First-principles data

| Formula | Space group | Case | Functional | Remark | Result | lab value |
|---|---|---|---|---|---|---|
| GeSi3 | P3m1 | - | r2SCAN | without LO-TO splitting | top zone-centre optical mode 501 cm-1 | Si0.75Ge0.25 (diamond-type random alloy, Fd-3m): highest zone-centre phonon 502 cm⁻¹ (film, 300 K, Raman scattering) |
| TiWVC2 | R3m | +3.6% (0001) biaxial strain, out-of-plane dimension fixed | LDA | - | N(E) within ~0.2 eV of EF 0.453 states/eV per atom | - |
| ordered W0.25Mo0.75Te2 | Pm | under 8 GPa | PBE+D3(BJ) | - | atomic volume 21.8 Å³/atom | - |
| NiSi | Pmmn | -0.75% biaxial strain parallel to (001) | PBE | - | longest center-to-vertex distance in the Ni coordination polyhedron 2.672 Å; strain component in the direction normal to (001) 0.444 % | - |